Computed values

[SOGGA11] Mo2NbHfC4 (Pmm2): E_form = -0.59 eV per atom
[HISS] In2Au (Fm-3m), +1.6% [111] uniaxial strain: frequency of the lowest Γ-point optical mode (negative values denote imaginary frequencies) = 112.7 cm^-1
[GGA-PBEsol] MgHf2C (R3m) (remark: without LO-TO splitting): highest-frequency Γ mode without LO–TO splitting = 612 cm^-1
[GFN1-xTB (tight binding)] AlGa3NAs3 (Pmm2) (remark: without LO-TO splitting): highest-frequency Γ mode without LO–TO splitting = 378 cm^-1
[GGA-PBEsol] Sn3Zn2O8 (C2/m): static relative permittivity = 12.5
[HSE] Al2CuLiSe4 (I-42m): E_form = -1.01 eV per atom
[GGA-PBEsol] cadmium sulphide (CdS) (R3m): atomic volume = 24.7 Å³ per atom; vs experiment: CdS (F-43m): volume 24.81 Å³/atom (diffraction)
[r²SCAN] AlGa2N3 (P31m): frequency of the lowest Γ-point optical mode (negative values denote imaginary frequencies) = 164.0 cm^-1, isotropic average of the lattice thermal conductivity tensor at room temperature = 126.5 W/(m K), 300 K lattice thermal conductivity (LTC) transverse to the c axis = 129.1 W/(m K), lattice contribution to the c-axis thermal conductivity at room temperature = 121.5 W/(m K), average κ_L at room temperature (isotopically pure) = 134.7 W/(m K)